Calculated properties

Task: estimate the DFT-PBEsol result for MgCd2ZnO4 (Cm).
Answer: calculated E_gap 0.4 eV

Q: What does DFT (LDA) give for Ag2HgPbS2TeSe (P1)?
A: The calculated E_gap is 0.0 eV.

Q: What does DFT-HSE06 give for Ir3Si2Al (P4/mmm)?
A: The calculated E_gap is 0.0 eV.

Q: What does evGW0@r2SCAN give for NaLaHfO4 (P4/nmm) (on the lattice of NaLaTiO4)?
A: The calculated E_gap is 5.5 eV.

Experimentally, MgGeO3 (Pbca) has an optical gap of 5.68 eV (polycrystal, 295 K, diffuse reflectance).
Task: estimate the DFT-HSE06 result for perovskite MgGeO3 (Pnma).
Answer: calculated E_gap 5.0 eV

Task: estimate the BEEF-vdW result for Li2ClBr (R-3m).
Answer: calculated E_gap 5.2 eV

Q: What does DFT-HSE06 give for CrB-type YCo (Cmcm)?
A: The calculated E_gap is 0.0 eV.

Experiment gives unstrained BeS (F-43m) a band gap of 5.5 eV.
Task: estimate the DFT-HSE06 result for B3 BeS (+1% uniaxial strain along [110]).
Answer: calculated E_gap 4.1 eV